DFT results

monoclinic HfO2 (space group P21/c) by PBE+rVV10L => calculated bandgap energy 3.99 eV [experiment: band gap = 5.7 eV (monoclinic)]
yttrium monoaluminate (space group R-3), +1.5% biaxial strain in the (0001) plane, other dimensions held by HSE06@PBE => calculated bandgap energy 6.47 eV
CdH2O2 (space group P-3m1), +4.5% uniaxial strain along [11-20], other dimensions held by HSE06@PBE => calculated bandgap energy 3.16 eV [experiment: CdH2O2 (P-3m1): band gap = 4.45 eV (nanostructure, 40 nm, optical absorption)]
Rb3BiSbCl9 (space group P3m1) by HSE06@PBE => calculated bandgap energy 3.49 eV
Te2Ta2S9 (space group Fdd2) by r2SCAN => calculated bandgap energy 1.11 eV
ordered ZnS0.5Se0.5 (space group R3m) by LDA (VWN) => calculated bandgap energy 1.31 eV
Sr2ZnS3 (space group Pnma), +2.4% biaxial strain in the (001) plane, other dimensions held by HSE06@PBE => calculated bandgap energy 3.31 eV
Ge2ZrTiO6 (space group P4mm) by RPBE => calculated bandgap energy 1.46 eV